DFT results

Task: estimate the PET-OMat-S (machine-learned potential) result for Sc₂Al₃P₃S₃ (Pmm2, No. 25).
Answer: min. optical phonon freq. at Γ (imag. as negative) 15.42 1/cm

Task: estimate the PET-OMAD-S (machine-learned potential) result for AgAlPbS₄ (C2, No. 5).
Answer: mean atomic volume 23.3 Å3/atom

Task: estimate the PET-OMat-S (machine-learned potential) result for Rh2AgCu3 (P4/mmm).
Answer: mean atomic volume 13.7 Å3/atom

Q: What does PET-MAD-S 1.6 (machine-learned potential) give for AgAlS₂ (P4₂/m, No. 84)?
A: The ΔEf is -0.83 eV atom⁻¹.

Q: What does r²SCAN give for Ti₂AlSi₂ (Immm, No. 71)?
A: The B0 is 144 GPa.

Q: What does PBEsol give for Au₅PS₄Cl₂ (Cm, No. 8) (remark: doubtful)?
A: The mean nearest-neighbour distance is 2.214 Å, the unit-cell edge length a is 6.463 Å and the lattice constant b is 11.03 Å.

Q: What does PBEsol+SOC give for UCo₄Sn (F4̄3m, No. 216)?
A: The mean atomic volume is 13.5 Å3/atom.

Q: What does HSE06 give for Y₉Al₃SO₂ (P3̄m1, No. 164)?
A: The density of electronic states g(E) within roughly 0.4 eV on either side of the Fermi level is 0.541 states/eV per atom.

Q: What does AM05 give for V2CSb (P63/mmc) (on the lattice of Ti2CSb)?
A: The calculated Eg is 0.00 eV.

Task: estimate the PBEsol result for MnGeS₄ (C2/m, No. 12).
Answer: calculated Eg 0.00 eV

In the lab, HgSe (F-43m) shows a band gap of 0.0 eV (zero-gap material).
Task: estimate the LDA result for cinnabar-type HgSe (P3₂21, No. 154).
Answer: calculated Eg 0.75 eV

Q: What does HSE06 give for Li₂NaTaSe₂S₂ (Fmm2, No. 42)?
A: The ΔEf is -1.20 eV atom⁻¹.

Task: estimate the SevenNet-l3i5 (machine-learned potential) result for ordered Hg₀.₄Zn₀.₆Se₀.₄S₀.₂Te₀.₄ (P1, No. 1) (P1-ordered, unlike-pair fraction 59%).
Answer: S-wave velocity of the polycrystalline material 1.635 km/s and elastic-constant Debye temperature TD 180.3 K

Q: What does PBEsol+DMFT give for CaTaNbFe₃ (I4/mmm, No. 139) (with the lattice vectors of CaTaNbRu₃)?
A: The maximum PM-phase persistent d-shell moment is 0.587 μB, the maximum equal-time d-shell moment is 1.838 μB and the QP mass enhancement is 1.799.

Task: estimate the LDA result for an ultrathin sheet of PbFBr.
Answer: calculated Eg 2.87 eV

Task: estimate the r²SCAN result for Hf₄AlC₂As (P6̄m2, No. 187) (with the lattice vectors of Hf₄InC₂As).
Answer: density of electronic states g(E) within roughly 0.2 eV on either side of the Fermi level 0.394 states/eV per atom

Q: What does PBE0 give for Pb₄MgSe₃Te₂ (R3̄m, No. 166)?
A: The calculated Eg is 1.37 eV.

Q: What does PBEsol give for MgCd3Zn2Se6 (Cm) (-1.5% biaxial strain in the (001) plane, other dimensions held)?
A: The direction-averaged hole mass mh (harmonic mean) is 0.264 m0, the strain-induced change in total energy is 4.987 meV atom⁻¹ and the average in-plane stress (tensile positive) is -1.912 GPa.

Task: estimate the PBEsol result for Ti₃Nb₃CN₅ (P3m1, No. 156).
Answer: mean atomic volume 10.0 Å3/atom

Q: What does r2SCAN+D3(BJ) give for Bi₄As₂S₃ (P3̄m1, No. 164)?
A: The direction-averaged hole mass mh (harmonic mean) is 0.263 m0.

Task: estimate the MN15-L result for Cs₂NaCrI₆ (P3̄m1, No. 164).
Answer: largest local spin magnetic moment μ_spin 3.599 μB

Q: What does EAM (force field) give for ZrTa4Mo (Amm2) (-3% biaxial strain in the (010) plane)?
A: The mean atomic volume is 17.9 Å3/atom.

In experiments on MgF2 (P42/mnm), the volume is 10.87 Å³/atom (diffraction).
Q: What does PBEsol+D3 give for rutile MgF₂ (P4₂/mnm, No. 136)?
A: The mean atomic volume is 10.8 Å3/atom.

Task: estimate the PBEsol result for UPtAs₂ (P4/nmm, No. 129).
Answer: density of electronic states g(E) within roughly 0.2 eV on either side of the Fermi level 1.476 states/eV per atom, spin polarization near the Fermi level 73.20 % and largest local spin magnetic moment μ_spin 1.052 μB

As measured, unstrained ZnSnAs2 (I-42d) has a density of 5.53 g/cm³ (298 K, pycnometry). As measured, unstrained ZnSnAs2 (chalcopyrite, I-42d) has a = 5.851, c = 11.704 Å (298 K).
Q: What does HSE06 give for chalcopyrite ZnSnAs₂ (I4̄2d, No. 122) (+1.5% equibiaxial strain in (001))?
A: The unit-cell edge length a is 5.968 Å, the unit-cell edge length c is 11.61 Å, the calculated density is 5.364 g/cm³, the mean nearest-neighbour distance is 2.531 Å, the shortest As–neighbor distance in the first coordination shell is 2.500 Å and the distance from arsenic to the furthest atom in its first coordination sphere is 2.625 Å.

Task: estimate the SevenNet-l3i5 (machine-learned potential) result for AgCu2AsSe4 (I-42m).
Answer: ΔEf -0.13 eV atom⁻¹

Q: What does TASK give for KInI₃ (R3, No. 146)?
A: The direction-averaged hole mass mh (harmonic mean) is 0.936 m0.

Q: What does r2SCAN+rVV10 give for Ti2CuAl (Pmmm)?
A: The density of electronic states g(E) within roughly 0.2 eV on either side of the Fermi level is 0.780 states/eV per atom.

Task: estimate the vdW-DF3-opt2 result for TeSe₃O₈ (Pm, No. 6).
Answer: calculated Eg 3.45 eV

Task: estimate the r²SCAN result for Zr₄NbGa₃ (I4/mmm, No. 139).
Answer: mean atomic volume 19.1 Å3/atom

Q: What does HSE06 give for CsNa₂Cl₃ (P3̄m1, No. 164)?
A: The mean atomic volume is 28.4 Å3/atom.

Task: estimate the PET-OMat-S (machine-learned potential) result for TiCrIrZn (F4̄3m, No. 216).
Answer: B0 180 GPa